1. Y3Pt7Si4 (C2/m): DFT-r2SCAN mean Bader charge (Y) 1.81 e, mean Bader charge (Pt) -1.19 e, mean Bader charge (Si) 0.72 e
2. ZrNb2Ru5B2 (Cmmm): DFT-r2SCAN plasma frequency 2.55 eV, rms Fermi velocity 3.75 ×10⁵ m/s, resistivity times mean free path 30.5 ×10⁻¹⁶ Ω m², lowest plasma frequency 1.76 eV, highest plasma frequency 3.42 eV, resistivity times mean free path along best axis 18.4 ×10⁻¹⁶ Ω m²
3. TaPt4Be3 (P4/mmm): DFT-r2SCAN electrons per atom (filled shells, Ta 5d) 4.0, band centre from the Fermi level (filled shells, Ta 5d) -3.00 eV, electrons per atom (filled shells, Pt 5d) 8.8, band centre from the Fermi level (filled shells, Pt 5d) -4.65 eV
4. CeHgF6 (Fm-3m): DFT-r2SCAN mean Bader charge (Ce) 2.66 e, mean Bader charge (Hg) 1.45 e, mean Bader charge (F) -0.68 e
5. MnSi4P4 (P1): DFT-r2SCAN bulk modulus 112 GPa
6. La3Rh7Au2 (R-3m): DFT-r2SCAN mean Bader basin volume (La) 19.9 Å³, mean Bader basin volume (Rh) 18.0 Å³, mean Bader basin volume (Au) 19.4 Å³
7. CaLaIrO6 (P-31c): DFT-r2SCAN states at the Fermi level per eV per atom of its element (Ca 3d) 0.047, states at the Fermi level per eV per atom of its element (La 5d) 0.049, states at the Fermi level per eV per atom of its element (La 4f) 0.058, states at the Fermi level per eV per atom of its element (Ir 5d) 1.49, states at the Fermi level per eV per atom of its element (O 2p) 0.45
8. La2RhZn16 (R3m): DFT-r2SCAN states at the Fermi level per eV per atom of its element (La 5d) 1.11, states at the Fermi level per eV per atom of its element (La 4f) 0.13, states at the Fermi level per eV per atom of its element (Rh 4d) 0.57, states at the Fermi level per eV per atom of its element (Zn 3d) 0.010
9. Mg3Au4Ga7 (C2/m): DFT-r2SCAN interband ε2 (3 eV) 12, interband ε2 (5 eV) 3.2
10. La4IrPtI2 (P2/m): r²SCAN+rVV10 states at Fermi level with spin-orbit coupling 0.65 per eV per atom
11. TaSeAt (F-43m): r²SCAN+rVV10 mean Bader basin volume (Ta) 15.5 Å³, mean Bader basin volume (Se) 28.7 Å³, mean Bader basin volume (At) 37.8 Å³
12. FrUSe3 (Pm-3m): r²SCAN+rVV10 energy of formation -1.45 eV/atom
13. C14H16N4S2Si (P-1): r²SCAN+rVV10 energy of formation -0.06 eV/atom
14. Ni14IrGa (Amm2): DFT-r2SCAN mean Bader basin volume (Ni) 10.7 Å³, mean Bader basin volume (Ir) 16.1 Å³, mean Bader basin volume (Ga) 10.3 Å³
15. AgBiO3 (C2/m): DFT-r2SCAN sunlight absorbed by an opaque piece 79 %, daylight through a 10 nm film 65 %, width of hyperbolic range 0.00 eV, mean interband ε2 from 800 to 2500 nm 3.9
16. Sn(AsO4)F (Pnma): DFT-r2SCAN distance to the next valence band 0.00 eV
17. RbAg2PO4 (I-42m): DFT-HSE06 calculated least direct gap 3.63 eV, calculated band gap with spin-orbit coupling 2.65 eV
18. YGa (Pm-3m): DFT-r2SCAN states at the Fermi level per eV per atom of its element (Y 4d) 0.45, states at the Fermi level per eV per atom of its element (Ga 4s) 0.057, states at the Fermi level per eV per atom of its element (Ga 4p) 0.21
19. BiGa2AlO6 (C2/c): DFT-r2SCAN quadrupole coupling size (Ga) 39.4 MHz, highest NQR line (Ga) 20.2 MHz, field gradient Vzz (Al) 1.83 ×10²¹ V/m², field gradient's asymmetry (Al) 0.63, quadrupole coupling size (Al) 6.49 MHz, highest NQR line (Al) 1.82 MHz
20. Mg3Ru (Pmmn): DFT-r2SCAN elastic constant (C44) 16.9 GPa, elastic constant (C55) 52.1 GPa, elastic constant (C66) 34.6 GPa
21. NaIn2F7 (Cmmm): DFT-r2SCAN mean Bader charge (Na) 0.95 e, mean Bader charge (In) 2.24 e, mean Bader charge (F) -0.78 e
22. Pd2Cu8Zn (P-1): DFT-r2SCAN states at the Fermi level 0.30 per eV per atom
23. SrErInCl6 (P-31c): r²SCAN+rVV10 shifted to the HSE06 gap refractive index at long wavelengths 1.78, electronic permittivity 3.15, refractive index at 589 nm 1.82, birefringence at long wavelengths 0.021, birefringence at 589 nm 0.021, Abbe number 25
24. PbS (P6_3/mmc): r²SCAN+rVV10 bulk over shear modulus 2.13, longitudinal sound speed 3.58 km/s, transverse sound speed 1.92 km/s, mean sound speed 2.15 km/s, Debye temperature 214 K, minimum lattice thermal conductivity 0.46 W/(m K); vs experiment: PbS (Fm-3m): longitudinal speed of sound 3450 m/s (300 K, ultrasonic pulse-echo), transverse speed of sound 2.05 km/s (from the shear modulus and density), mean speed of sound 2.128 km/s; PbS (cubic, Fm-3m): Debye temperature 227 K (single crystal)
25. Li4Ag3SrF12 (Im-3): DFT-r2SCAN magnetisation 0.16 T
26. CsPbVS4 (P2_1/m): r²SCAN+rVV10 electron density of states mass 4.2 m_e, effective density of conduction states at 300 K 2.1e+20 per cm³, distance to the next conduction band 0.01 eV, hole mass 1.9 m_e, hole density of states mass 3.4 m_e, effective density of valence states at 300 K 1.6e+20 per cm³
27. MgZrNi4 (F-43m): DFT-r2SCAN unscreened plasma energy of free electrons 2.81 eV, lowest plasmon 8.56 eV, plasmonic quality −ε1/ε2 at 633 nm 0.43, sunlight absorbed by an opaque piece 37 %, daylight through a 10 nm film 28 %, mean interband ε2 from 800 to 2500 nm 61
28. CsPbBiCl6 (P312): r²SCAN with spin–orbit coupling valence spin splitting 4 meV, conduction spin splitting 18 meV, conduction spin splitting coefficient α 0.21 eV Å
29. Ca2PtGa6 (P-3m1): DFT-r2SCAN electrons per atom (filled shells, Pt 5d) 9.0, band centre from the Fermi level (filled shells, Pt 5d) -3.77 eV, electrons per atom (filled shells, Ga 4s) 1.2, band centre from the Fermi level (filled shells, Ga 4s) -6.37 eV, electrons per atom (filled shells, Ga 4p) 2.3, band centre from the Fermi level (filled shells, Ga 4p) -3.49 eV
30. Ta2NbRh (P4/mmm): DFT-r2SCAN width of hyperbolic range 0.00 eV, mean interband ε2 from 800 to 2500 nm 58
31. Zr2VRh (P4/mmm): DFT-r2SCAN volume 18.3 Å³/atom
32. CuAu7Al2 (I4/mmm): DFT-r2SCAN interband ε2 (0.5 eV) 120, interband ε2 (0.75 eV) 58, interband ε2 (1 eV) 44, interband ε2 (1.25 eV) 19, interband ε2 (1.5 eV) 11, interband ε2 (2 eV) 6.5